Calculated properties

HSE run on beta-quartz GeO2 [P6222] finished: computed E_g = 5.13 eV; vs measured: GeO2 (rutile, P42/mnm): band gap = 4.6 eV (single crystal, spectroscopic ellipsometry)